Simulation summary

Q: What does BEEF-vdW give for CrPt4AuP (P4/mmm)?
A: The mean atomic volume is 16.1 Å^3/atom.

As measured, AgAlTe2 (I-42d) has a volume of 29.31 Å³/atom (diffraction).
Q: What does MACE-MPA-0 (machine-learned potential) give for silver aluminum telluride (Amm2)?
A: The mean atomic volume is 32.2 Å^3/atom.

Q: What does r²SCAN give for AuTlI4 (C2/m) (under 2 GPa pressure)?
A: The mean atomic volume is 36.8 Å^3/atom.

Task: estimate the GGA-PBEsol result for MgFeCl6 (R-3) (spins alternating (0001) planes).
Answer: mean atomic volume 20.0 Å^3/atom

Q: What does PET-OMat-S (machine-learned potential) give for LiAuBi2Se4 (P2/m)?
A: The mean atomic volume is 25.3 Å^3/atom.

Q: What does PET-OMAD-S (machine-learned potential) give for Be3CdHg3S7 (R3m)?
A: The mean atomic volume is 20.0 Å^3/atom.

In the lab, unstrained PdCu3 (Pm-3m) shows a volume of 12.56 Å³/atom (diffraction).
Task: estimate the GGA-PBEsol result for L12 PdCu3 (Pm-3m) (-1% uniaxial deformation along [111]).
Answer: mean atomic volume 12.2 Å^3/atom

Task: estimate the HSE result for Fr2NiF6 (Fm-3m).
Answer: mean atomic volume 21.5 Å^3/atom

Q: What does GGA-PBEsol give for Sr3Sb2P (P-62m)?
A: The mean atomic volume is 33.1 Å^3/atom.

Task: estimate the GGA-PBEsol result for NaMnAs (P4/nmm) (under 4.5 GPa pressure).
Answer: mean atomic volume 16.2 Å^3/atom

Q: What does r²SCAN give for NaLiV2Se3S (C2/m) (+1.5% (001) biaxial strain)?
A: The mean atomic volume is 17.7 Å^3/atom.

Task: estimate the r²SCAN result for BaTeP2O8 (C2/m).
Answer: mean atomic volume 14.9 Å^3/atom

Q: What does GFN1-xTB (tight binding) give for In2Al2BP5 (Cm)?
A: The mean atomic volume is 21.1 Å^3/atom.

Task: estimate the PET-OMat-S (machine-learned potential) result for Zr8Ir5RhFe2 (Cm).
Answer: mean atomic volume 18.0 Å^3/atom

Task: estimate the MACE-MPA-0+D3(BJ) (machine-learned potential) result for CaSnCd2O4 (Aem2).
Answer: mean atomic volume 14.3 Å^3/atom

Q: What does GGA-PBEsol give for CuZnAlSe3 (Cm)?
A: The mean atomic volume is 21.6 Å^3/atom.

Task: estimate the PET-OMAD-S (machine-learned potential) result for Ca2PdCuP2 (P-6m2) (+2% biaxial strain in the (0001) plane).
Answer: mean atomic volume 19.2 Å^3/atom

Task: estimate the PET-OMat-S (machine-learned potential) result for CrRh5 (P4/mmm) (-1.2% uniaxial strain along [100]).
Answer: mean atomic volume 13.6 Å^3/atom

Q: What does MS0 give for Na2CdSiSe4 (I-42m)?
A: The mean atomic volume is 27.9 Å^3/atom.

Q: What does r²SCAN give for MgScCuZn (P42/mmc)?
A: The mean atomic volume is 17.1 Å^3/atom.

Q: What does PET-OMAD-S (machine-learned potential) give for Pt3Pd2In (Fddd) (-3% (001) biaxial strain)?
A: The mean atomic volume is 15.1 Å^3/atom.

In experiments on HfW2 (Fd-3m), the volume is 18.28 Å³/atom (diffraction).
Q: What does SevenNet-0 (machine-learned potential) give for HfW2 (P63/mmc)?
A: The mean atomic volume is 18.5 Å^3/atom.

Task: estimate the SevenNet-0 (machine-learned potential) result for MgZnSiAl2 (I4mm) (+3% uniaxial deformation along [110]).
Answer: mean atomic volume 18.1 Å^3/atom

Experimentally, BiFeO3 (R3c) has a volume of 12.40 Å³/atom (10 K, diffraction).
Q: What does rev-vdW-DF2 give for BiFeO3 (P4mm)?
A: The mean atomic volume is 13.1 Å^3/atom.